DFT results

HSE06 predicts that K2Na2SnO4 (space group C2/m) (remark: without LO-TO splitting) has an ω_max(Γ) of 534 cm-1.

MACE-MPA-0 (machine-learned potential) predicts that cubic ScNbAl₄ (space group F4̄3m, no. 216) (remark: without LO-TO splitting) has an ω_max(Γ) of 481 cm-1.

HSE06 predicts that Zr2Ir3Cd2 (space group R-3m) (remark: without LO-TO splitting) has an ω_max(Γ) of 204 cm-1.

r2SCAN predicts that YMoN3 (space group Ama2) (+1.5% biaxial strain in the (010) plane, other dimensions held) (remark: without LO-TO splitting) has an ω_max(Γ) of 917 cm-1.

PBEsol gives rhombohedral Y₂SnS (space group R3̄m, no. 166) (remark: without LO-TO splitting) an ω_max(Γ) of 320 cm-1.

PET-OMAD-S (machine-learned potential) predicts that trigonal GaB₂Sb₃ (space group P3m1, no. 156) (remark: without LO-TO splitting) has an ω_max(Γ) of 577 cm-1.

r2SCAN gives monoclinic Mg₂Cd₄TeSSe₄ (space group C2/m, no. 12) (remark: without LO-TO splitting) an ω_max(Γ) of 231 cm-1.

rVV10 gives monoclinic C₃IN (space group P2₁/m, no. 11) (at 6 GPa) (remark: without LO-TO splitting) an ω_max(Γ) of 2244 cm-1.

In the lab, unstrained NbC (Fm-3m) shows a zone-centre TO phonon of 17 THz (zone-centre optical mode, TO and LO not distinguished). r2SCAN gives rock-salt NbC (+2.25% axial strain along [111] at fixed cross-section) (remark: without LO-TO splitting) an ω_max(Γ) of 488 cm-1.

PBEsol gives tetragonal V₆RuMo (space group P4/mmm, no. 123) (remark: without LO-TO splitting) an ω_max(Γ) of 317 cm-1.

PBEsol predicts that tetragonal Ca₂CuO₄ (space group I4/mmm, no. 139) (remark: without LO-TO splitting) has an ω_max(Γ) of 671 cm-1.

PBEsol predicts that rhombohedral Sn₂Zn₂SSe₃ (space group R3m, no. 160) (remark: without LO-TO splitting) has an ω_max(Γ) of 278 cm-1.

SevenNet-l3i5 (machine-learned potential) predicts that hexagonal WRu₃ (space group P6₃/mmc, no. 194) (remark: without LO-TO splitting) has an ω_max(Γ) of 219 cm-1.

PBEsol gives Na2ZnO2 (space group I4/mmm) (remark: without LO-TO splitting) an ω_max(Γ) of 761 cm-1.

r2SCAN+D3(BJ) predicts that trigonal Zr₃Se₅Te (space group P3m1, no. 156) (remark: without LO-TO splitting) has an ω_max(Γ) of 260 cm-1.

PET-OMat-S (machine-learned potential) predicts that trigonal Ru₂NiAl₃ (space group P3̄m1, no. 164) (at 2.5 GPa) (remark: without LO-TO splitting) has an ω_max(Γ) of 355 cm-1.

GAM predicts that rhombohedral In₃Al₂PSb₄ (space group R3m, no. 160) ((0001)-plane biaxial strain: +1%) (remark: without LO-TO splitting) has an ω_max(Γ) of 402 cm-1.

HSE06 predicts that tetragonal Zr₂Ge (space group I4/mcm, no. 140) (remark: without LO-TO splitting) has an ω_max(Γ) of 261 cm-1.

r2SCAN predicts that hexagonal LuHfN (space group P6̄m2, no. 187) (at the lattice parameters of ScHfN) (remark: without LO-TO splitting) has an ω_max(Γ) of 582 cm-1.

HSE06 gives CdRuPdIn (space group F-43m) (remark: without LO-TO splitting) an ω_max(Γ) of 183 cm-1.

PET-OMAD-S (machine-learned potential) gives hexagonal Ba₂PdCuSb₂ (space group P6̄m2, no. 187) (remark: without LO-TO splitting) an ω_max(Γ) of 190 cm-1.

When unstrained SnO2 (rutile, P42/mnm) is measured, the highest zone-centre phonon is 777 cm⁻¹ (single crystal, B2g mode). PBEsol gives rutile SnO2 (space group P42/mnm) (-3% uniaxial strain along [001]) (remark: without LO-TO splitting) an ω_max(Γ) of 740 cm-1.

HSE12s predicts that monoclinic B₄N₂AsP (space group Pm, no. 6) (remark: without LO-TO splitting) has an ω_max(Γ) of 1064 cm-1.

PBEsol gives tetragonal K₃Ca₂F₇ (space group I4/mmm, no. 139) (remark: without LO-TO splitting) an ω_max(Γ) of 436 cm-1.

r2SCAN predicts that monoclinic NaY₂AgSe₄ (space group P2/m, no. 10) (at 1 GPa) (remark: without LO-TO splitting) has an ω_max(Γ) of 222 cm-1.

PBEsol predicts that monoclinic K₂CaCd₂Te₄ (space group C2/m, no. 12) (remark: without LO-TO splitting) has an ω_max(Γ) of 197 cm-1.

In experiments on unstrained HgS (P3121), the highest zone-centre phonon is 342 cm⁻¹ (Raman and infrared spectroscopy). rVV10 gives cinnabar (HgS) ((112̄0)-plane biaxial strain: +1.6%) (remark: without LO-TO splitting) an ω_max(Γ) of 312 cm-1.

PBEsol predicts that ThCr2Si2-type SrCo2Si2 (space group I4/mmm) (-0.5% biaxial strain in the (001) plane) (remark: without LO-TO splitting) has an ω_max(Γ) of 403 cm-1.

r2SCAN+D3(BJ) gives GeSiC2 (space group P-6m2) (-0.5% uniaxial strain along [11-20]) (remark: without LO-TO splitting) an ω_max(Γ) of 946 cm-1.

PBEsol predicts that tetragonal Fe₂CoGe (space group P4/mmm, no. 123) ((100)-plane biaxial strain: +0.5%) (remark: without LO-TO splitting) has an ω_max(Γ) of 292 cm-1.

HSE06 gives cubic Cu₆MgAl (space group Fm3̄m, no. 225) (at the lattice parameters of Pt₆MgAl) (remark: without LO-TO splitting) an ω_max(Γ) of 246 cm-1.

HSE06 predicts that tetragonal ScPtNi₂ (space group P4/mmm, no. 123) (at 10 GPa) (remark: without LO-TO splitting) has an ω_max(Γ) of 294 cm-1.